First-principles data

| compound | symmetry | system | method | result | measured |
|---|---|---|---|---|---|
| antifluorite Na2S | Fm-3m | - | PBE0 | theoretical band gap 4.12 eV | - |
| indium gallium phosphide (InGa2P3) | Cm | +2.25% uniaxial deformation along [100] | HSE06@PBE | theoretical band gap 1.87 eV | - |
| AlCu | Pm-3m | - | optB86b-vdW | volume 13.2 Å³/atom | AlCu (C2/m): volume 14.03 Å³/atom (diffraction) |
| Ge2TeSe | Pmc2_1 | - | rev-vdW-DF2 | theoretical band gap 0.38 eV | - |
| gadolinium yttrium phosphide (GdYP2) | R-3m | - | GGA-PBE | density 5.525 g/cm³; mean distance to the nearest neighbour 2.846 Å; lattice constant a 4.031 Å; lattice constant c 19.75 Å; mean distance from the P site to its 6 nearest neighbours 2.850 Å | - |
| RuNi intermetallic | R-3m | ε_biax = +0.8% in the (0001) plane | SCAN | theoretical band gap 0.00 eV | - |
| calcium iron niobium oxide (Ca2FeNbO6) | P4/mmm | - | GGA-PBEsol | density 4.671 g/cm³; mean distance to the nearest neighbour 2.041 Å; lattice constant a 3.879 Å; lattice constant c 7.677 Å; mean distance from the Ca site to its 12 nearest neighbours 2.744 Å | - |
| titanium tungsten aluminum carbide (Ti2W2AlC3) | P3m1 | +2% uniaxial deformation along [0001] | PET-OMAD-S (machine-learned potential) | volume 11.8 Å³/atom | - |